DFT results

| Crystal | Space group | System | Theory | Semilocal ionisation energy [eV] | Semilocal electron affinity [eV] | lab value |
|---|---|---|---|---|---|---|
| ZnIn2GeN4 | Pc, monoclinic | (010) surface | r2SCAN+rVV10 | 5.45 | 4.52 | - |
| Na2SrSnSe4 | I-42m | (110) surface, atoms: as cut | r2SCAN+rVV10 | 3.69 | 1.27 | - |
| cesium lutetium cadmium telluride (CsLuCdTe3) | Cmcm, orthorhombic | (100) surface | r2SCAN+rVV10 | 4.56 | 2.75 | - |
| CdGeO3 ilmenite | - | (0001) surface, atoms: as cut, against: water | r2SCAN+rVV10 | 4.38 | 2.04 | - |
| Ba2SbH | P4/nmm, tetragonal | (001) surface, against: InP | r2SCAN+rVV10 | 2.62 | 1.68 | - |
| hawleyite (CdS) | - | (110) surface | r2SCAN+rVV10 | 6.26 | 4.70 | CdS (P63mc): electron affinity 4.8 eV (single crystal, photoemission); CdS (phase not stated): ionisation energy 6.7 eV (single crystal, (110) face, 1x1 surface) |
| α-BaZr(PO4)2 | - | (001) surface | r2SCAN+rVV10 | 4.64 | -0.36 | - |
| SbSe2 | C2/m, monoclinic | (001) surface | r2SCAN+rVV10 | 4.92 | 4.04 | - |
| beta-GaO(OH) | Pmn21, orthorhombic | (100) surface | r2SCAN+rVV10 | 7.50 | 3.33 | - |
| zinc-blende MgSe | F-43m | (110) surface, atoms: as cut | r2SCAN+rVV10 | 5.54 | 2.22 | - |
| hexagonal LiI | - | (10-10) surface, atoms: as cut | r2SCAN+rVV10 | 6.18 | 1.15 | LiI (Fm-3m): ionisation energy 7.3 eV (photoemission threshold), electron affinity 1.4 eV |
| BaSi2O5 | Pnma | (100) surface | r2SCAN+rVV10 | 5.23 | -0.21 | - |